DFT results

Task: estimate the GGA-PBE result for tetrataenite (FeNi).
Answer: mean atomic volume 11.3 Å³ per atom
Experiment gives it a volume of 11.49 Å³/atom (diffraction).

Task: estimate the PBE+D3(BJ) result for a sheet of ordered Sb$_{2}$Se$_{1.5}$Te$_{1.5}$ [C2/m] (layer count 1).
Answer: formation energy from the elements -0.11 eV atom⁻¹

Task: estimate the PET-OMat-S (machine-learned potential) result for a sheet of NiNb$_{2}$S$_{5}$ [Cmcm] (layer count 1) (remark: doubtful: it includes the strain energy of another functional's geometry).
Answer: formation energy from the elements -0.88 eV atom⁻¹

Task: estimate the r2SCAN+rVV10 result for CrOCl [Pmmn].
Answer: maximum local spin moment 2.910 μB

Q: What does PET-OMat-S (machine-learned potential) give for the (010) surface of MnP-type NiSi [Pnma] (8.4 Å slab)?
A: The surface energy σ is 1.73 J/m^2.

Task: estimate the LDA result for NaMnFeAs2 [Cmme] (remark: doubtful: it includes the strain energy of another functional's geometry).
Answer: formation energy from the elements -0.25 eV atom⁻¹

Task: estimate the r²SCAN result for ordered CoGe$_{0.5}$Si$_{0.5}$ [P2$_{1}$].
Answer: shortest interatomic distance 2.301 Å

Q: What does SevenNet-0+D3(BJ) (machine-learned potential) give for a neutral Sn-on-Zn antisite in CdZnSn2O6 [R3] (40-atom cell, from the pure elements)?
A: The formation energy is 0.58 eV.

Task: estimate the PET-MAD-S 1.6 (machine-learned potential) result for Sr$_{2}$AlInSn$_{2}$ [P6$_{3}$mc].
Answer: Voigt–Reuss–Hill shear modulus 24.58 GPa, VRH Young's modulus 60.79 GPa, maximum phonon frequency at Γ (simulation cell) 262.1 cm-1, mixing energy relative to SrInSn and SrAlSn in the P63/mmc structure 9.294 meV atom⁻¹, Hill-averaged Poisson ratio 0.236 and aggregate compressional wave velocity V$_{P}$ 3.749 km/s

Q: What does GGA-PBEsol give for the (010) surface of ordered GeS$_{0.4}$Te$_{0.6}$ [Cm] (4.0 Å slab)?
A: The surface energy σ is 0.24 J/m^2.

Q: What does GGA-PBEsol give for a Zn dopant on an In site in BiInO$_{3}$ [R32] (12.5% Zn doping)?
A: The lattice parameter a is 5.764 Å, the c lattice constant is 15.06 Å, the ⟨d$_{NN}$⟩ (dopant site, 6-fold coordination) is 2.196 Å and the ΔV/V (per-atom volumes) is -1.293 %.

Q: What does PBE+D3(BJ) give for a Sb dopant on a Te site (site 1 of 2) in InGaSeTe [P1] (1/8 substitution)?
A: The energy of substitution is 1.14 eV.

Task: estimate the PET-OMAD-S+D3(BJ) (machine-learned potential) result for the (100) surface of In$_{2}$AlAs$_{2}$Sb [Imm2] (6.5 Å slab).
Answer: surface energy σ 0.80 J/m^2

Q: What does GGA-PBEsol give for Cd substituting for Ga in Sc2InGaO6 [R3] (1 in 4)?
A: The net μ$_{spin}$ per cell is 1 μB and the maximum local spin moment is 0.106 μB.

Q: What does r²SCAN give for a neutral Sr vacancy (next to 6 Te) in Sr3SeTe2 [P-6m2] (24-atom cell)?
A: The mean outward displacement of first-shell atoms from the defect site is 0.016 Å and the maximum host-atom displacement is 0.027 Å.

Task: estimate the GGA-PBEsol result for fcc Ir [Fm-3m].
Answer: electronic DOS in a window of about ±0.2 eV centered on the Fermi energy 0.892 states/eV per atom and mean Fermi velocity ⟨v$_{F}$⟩ 8.094 10⁵ m/s